First-principles data

formula, space group, system, functional, remark, result, expt.
ScNi2Al2, P4/nmm, -, HSE06, -, DOS within ~0.2 eV of EF 0.417 states/eV per atom, -
MgNbCo2, P4/mmm, -, PBEsol, -, formation energy -0.06 eV atom⁻¹, -
TaMo2, P4/mmm, -, r²SCAN, -, DOS within ~0.2 eV of EF 0.439 states/eV per atom, -
MnS2 (manganese disulfide), R-3m, "free-standing 2D crystal, 1-layer", rVV10, -, computed E_gap 0.00 eV, bulk MnS2 (Pa-3): band gap 2.0 eV (approximate value quoted from Zhou et al.)
wolframite-type nickel tungstate, -, "Sb atom occupying a W lattice site, with 12.5% antimony", r²SCAN, not the ground state, a 4.569 Å; b 5.639 Å; c-axis length 4.920 Å; mean dopant-site bond length (CN = 6) 1.997 Å; change in cell volume per atom -0.341 %, -
PbMn2O6(11-20) surface, P-31m, 4.9-Å-thick slab, HSE06, not the ground state; doubtful: it includes the strain energy of another functional's geometry, surface energy γ 1.36 J m-2, -
SnSi3Ge4C8, Fmm2, -, HSE06, -, D_calc 5.243 g/cm3; mean nearest-neighbour distance 1.939 Å; a 6.419 Å; b 6.424 Å; c-axis length 18.11 Å; mean interatomic distance between silicon and its 4 nearest neighbouring atoms 1.907 Å, -
Ti5Pt5Ge2Si3, Imm2, "Hf atom occupying a Ti lattice site (site 1 of 3), with 10% hafnium", GW (G0W0 from PBEsol), -, computed largest gap near EF 1.359 eV; computed E_LUMO − E_HOMO 1.359 eV, -
AuInTe2, P2_1, -, PET-MAD-S 1.6+D3(BJ) (machine-learned potential), -, B0 41 GPa, -
CrNi14Cu, P4/mmm, "neutral vacant Ni site (site 1 of 5), supercell of 32 atoms", r²SCAN, -, average outward movement of the atoms coordinating the defect site -0.029 Å; largest displacement of a host atom 0.035 Å, -
ZnGePAs, Cc, "(010) surface, 11.8 Å film", PBEsol, -, surface energy γ 0.77 J m-2, -
RbMgRhCl6(11-20) surface, P312, 12.5-Å-thick slab, HSE06, -, ionisation energy 7.77 eV, -
Zr3VTe8, R-3m, -, HSE06+D3(BJ), -, computed E_gap 0.00 eV, -
Ca2Cu3ZnGe4, P-4m2, "neutral vacant Ca site, 30-site supercell, all Δμ = 0 relative to the elemental phases", HSE06, doubtful: it includes the strain energy of another functional's geometry, formation enthalpy 3.59 eV, -
Ti2RuB2, P4/mbm, "neutral Ru-on-Ti antisite, 30-atom cell", LDA, -, DOS within ~0.4 eV of EF 0.431 states/eV per atom, -
GeS, Cmcm, -, rVV10, -, average volume per atom 24.8 Å³/atom, GeS (Pnma): volume 20.48 Å³/atom (diffraction)
Hf3GaC, Cmcm, "neutral vacant C site, supercell of 30 atoms", r²SCAN, -, average outward movement of the atoms coordinating the defect site 0.039 Å; largest displacement of a host atom 0.057 Å, -
BaSrPd2Zn2, P-3m1, "neutral vacant Pd site, supercell of 24 atoms", r²SCAN, -, DOS within ~0.4 eV of EF 0.436 states/eV per atom, -
Sc10Ge3Te3, P-62m, "Bi atom occupying a Sc lattice site (next to 3 Ge, 10 Sc and 2 Te), substituted fraction x = 1/20", r²SCAN, -, DOS within ~0.4 eV of EF 0.755 states/eV per atom, -
Nb17FeS18, R3m, -, PBEsol, -, DOS within ~0.4 eV of EF 0.541 states/eV per atom, -
RbK2TeH, P4/mmm, -, PBEsol, -, computed largest gap near EF 2.636 eV; computed E_LUMO − E_HOMO 2.636 eV, -
In4NP3, Pmm2, "neutral N-on-P antisite (site 2 of 2), 32-atom cell", LC-ωPBE+SOC, doubtful, computed largest gap near EF 4.554 eV; computed E_LUMO − E_HOMO 4.554 eV, -
NbPdZn2, -, "(110) slab, thickness: approx. 8 Å, indexing: ordered cell", PBEsol, -, DOS within ~0.2 eV of EF 0.688 states/eV per atom, -
ordered AlP0.625As0.375, Cm, -, r²SCAN, -, a 12.88 Å; b 7.838 Å; c-axis length 6.784 Å, -
Mg3Y3IrPt2, P-62m, "(10-10) surface, 12.6 Å film", PBEsol, -, DOS within ~0.2 eV of EF 0.671 states/eV per atom, -
SrPtNiGa2, P4/nmm, "neutral vacant Ni site, supercell of 30 atoms", r²SCAN+rVV10, -, DOS within ~0.4 eV of EF 0.474 states/eV per atom, -
Ca2In(010) surface, Pnma, 5.3-Å-thick slab, PBEsol, -, DOS within ~0.2 eV of EF 0.783 states/eV per atom, -
LuPb2SbO6, C2/m, "neutral H interstitial, 30-site supercell, all Δμ = 0 relative to the elemental phases", r²SCAN+rVV10, doubtful: it includes the strain energy of another functional's geometry, formation enthalpy 2.53 eV, -
L12 TiPt3, -, -, HSE06, -, computed E_gap 0.00 eV, -
Zr4Co7Ge6, Im-3m, "Sn atom occupying a Ge lattice site, substituted fraction x = 1/12", PBEsol, -, DOS within ~0.4 eV of EF 0.574 states/eV per atom, -
Sr2AgGe2, C2/m, -, r²SCAN, -, smallest interatomic separation 2.445 Å, -
HgZn6Te7, P1, -, r²SCAN, -, computed largest gap near EF 1.302 eV; computed E_LUMO − E_HOMO 1.302 eV, -